PtLa₂Se (Cmcm) | r2SCAN meta-GGA | volume 27.2 Å3/atom
ErMn2Si2 (I4/mmm) | r2SCAN meta-GGA | volume 15.5 Å3/atom
AuSbS₂ (P2₁/m) | r²SCAN+rVV10 | volume 27.6 Å3/atom
ZrB₃ (R3̄m) | r2SCAN meta-GGA | volume 9.8 Å3/atom
HgLu₂SiO₆ (P1̄) | r²SCAN+rVV10 | volume 12.8 Å3/atom
CoZn₃O₄ (P3m1) | r²SCANh | volume 11.8 Å3/atom
Tm2S3 (P63/mcm) | r2SCAN meta-GGA | volume 27.7 Å3/atom [measured: Tm2S3 (R-3c): volume 24.11 Å³/atom (diffraction)]
Sc₄La₂O₉ (C2/m) | r2SCAN meta-GGA | volume 12.9 Å3/atom